DFT results

Within DFT-r2SCAN, K2SnMg2Te4 (C2/m) (on the lattice of Tl2SnMg2Te4) (remark: without LO-TO splitting) is found to have a highest-frequency Γ mode without LO–TO splitting of 301 1/cm.
Within DFT-r2SCAN, Zn3S2Se (Cmc21) (remark: without LO-TO splitting) is found to have a highest-frequency Γ mode without LO–TO splitting of 325 1/cm.
RbScPH (P63mc) was studied in DFT-r2SCAN (remark: without LO-TO splitting), where its highest-frequency Γ mode without LO–TO splitting equals 1387 1/cm.
SnAuAgIn (I-4m2) was studied in MACE-MPA-0 (machine-learned potential) (remark: without LO-TO splitting), where its highest-frequency Γ mode without LO–TO splitting equals 115 1/cm.
ZnIn2SnAs4 (I-42m) was studied in DFT-PBEsol (remark: without LO-TO splitting), where its highest-frequency Γ mode without LO–TO splitting equals 228 1/cm.
Ni7Ge (Fm-3m) (under biaxial strain of +3.6% in the (001) plane) was studied in DFT-PBEsol (remark: without LO-TO splitting), where its highest-frequency Γ mode without LO–TO splitting equals 301 1/cm.
InGa2B2P5 (R3m) (external pressure of 1.5 GPa) was studied in DFT-r2SCAN (remark: without LO-TO splitting), where its highest-frequency Γ mode without LO–TO splitting equals 741 1/cm.
CuAlSnSe4 (I-4) (-1% biaxial strain in the (001) plane) was studied in DFT (LDA) (remark: without LO-TO splitting), where its highest-frequency Γ mode without LO–TO splitting equals 361 1/cm.
Within DFT-r2SCAN, GeSi2C2Sn (I-4m2) (remark: without LO-TO splitting) is found to have a highest-frequency Γ mode without LO–TO splitting of 637 1/cm.
As measured, SrO (Fm-3m) has a highest zone-centre phonon of 224.2 cm⁻¹ (TO mode). Within DFT-PBEsol, SrO (P63/mmc) (remark: without LO-TO splitting) is found to have a highest-frequency Γ mode without LO–TO splitting of 321 1/cm.
Within PET-OMAD-S+D3(BJ) (machine-learned potential), MgHg3Te4 (P-4m2) (remark: without LO-TO splitting) is found to have a highest-frequency Γ mode without LO–TO splitting of 263 1/cm.
Within DFT-HSE06, FeCuN (P4/nmm) (remark: doubtful; without LO-TO splitting) is found to have a highest-frequency Γ mode without LO–TO splitting of 545 1/cm.
Within DFT-PBEsol, GaAl3N4 (P-43m) (external pressure of 5 GPa) (remark: without LO-TO splitting) is found to have a highest-frequency Γ mode without LO–TO splitting of 723 1/cm.
Within DFT-PBEsol, BaSiP2O8 (C2/m) (external pressure of 1.5 GPa) (remark: without LO-TO splitting) is found to have a highest-frequency Γ mode without LO–TO splitting of 1192 1/cm.
MgLu2SiO6 (R-3) was studied in DFT-r2SCAN (remark: without LO-TO splitting), where its highest-frequency Γ mode without LO–TO splitting equals 782 1/cm.
Within DFT-r2SCAN, Ge2BiGaTe5 (Cm) (lattice parameters set to Ge2BiSbTe5 values) (remark: without LO-TO splitting) is found to have a highest-frequency Γ mode without LO–TO splitting of 190 1/cm.
MgZn3S2Se2 (R-3m) (on the lattice of MgCd3S2Se2) was studied in DFT-PBEsol (remark: without LO-TO splitting), where its highest-frequency Γ mode without LO–TO splitting equals 250 1/cm.
Within DFT-r2SCAN, Cd6SeTe5 (P3m1) (remark: without LO-TO splitting) is found to have a highest-frequency Γ mode without LO–TO splitting of 184 1/cm.
Within DFT-PBEsol, In2GaAlSb3As (P1) (remark: without LO-TO splitting) is found to have a highest-frequency Γ mode without LO–TO splitting of 325 1/cm.
Within DFT-PBEsol, AgTlGeBr6 (P312) (remark: without LO-TO splitting) is found to have a highest-frequency Γ mode without LO–TO splitting of 202 1/cm.
Within DFT-PBEsol, K2Ca2BiAs (P4mm) (under biaxial strain of +0.75% in the (001) plane) (remark: without LO-TO splitting) is found to have a highest-frequency Γ mode without LO–TO splitting of 205 1/cm.
In the lab, unstrained Si (diamond, Fd-3m) shows a highest zone-centre phonon of 520.2 cm⁻¹ (single crystal, 298 K, Raman scattering). Within SevenNet-0 (machine-learned potential), open-framework silicon (Si24) (shear strain of +2.25% between the [010] and [001] directions) (remark: without LO-TO splitting) is found to have a highest-frequency Γ mode without LO–TO splitting of 430 1/cm.
Within r2SCAN+D3(BJ), In2SeS (P3m1) (remark: without LO-TO splitting) is found to have a highest-frequency Γ mode without LO–TO splitting of 280 1/cm.
Within PET-OMat-S (machine-learned potential), LiGeP (R3m) (remark: without LO-TO splitting) is found to have a highest-frequency Γ mode without LO–TO splitting of 364 1/cm.
Within DFT-PBEsol, ZrTiAs (I4/mmm) (remark: without LO-TO splitting) is found to have a highest-frequency Γ mode without LO–TO splitting of 352 1/cm.
Within MEAM (force field), L12 FePt3 (Pm-3m) (-0.8% biaxial strain in the (001) plane) (remark: not the ground state; without LO-TO splitting) is found to have a highest-frequency Γ mode without LO–TO splitting of 218 1/cm.
In experiments on Al2O3 (corundum, R-3c), the highest zone-centre phonon is 751 cm⁻¹ (ceramic, Raman backscattering). Al2O3 (aluminium oxide) (P63/mmc) was studied in DFT-r2SCAN (remark: without LO-TO splitting), where its highest-frequency Γ mode without LO–TO splitting equals 870 1/cm.
Within DFT-PBEsol, Cs3TaS2Se2 (Fmm2) (remark: without LO-TO splitting) is found to have a highest-frequency Γ mode without LO–TO splitting of 428 1/cm.
Within DFT-PBEsol, MgSb2O6 (magnesium antimonate) (C2/m) (remark: without LO-TO splitting) is found to have a highest-frequency Γ mode without LO–TO splitting of 775 1/cm.
Within DFT-PBEsol, MnPd5 (Cmmm) (remark: without LO-TO splitting) is found to have a highest-frequency Γ mode without LO–TO splitting of 224 1/cm.
Within rVV10, C3BrN (P21/m) (remark: doubtful: it relaxed to a cell whose proportions differ from the given one's by over 8%; without LO-TO splitting) is found to have a highest-frequency Γ mode without LO–TO splitting of 2229 1/cm.
Y2CrN (R-3m) was studied in DFT-r2SCAN (remark: without LO-TO splitting), where its highest-frequency Γ mode without LO–TO splitting equals 361 1/cm.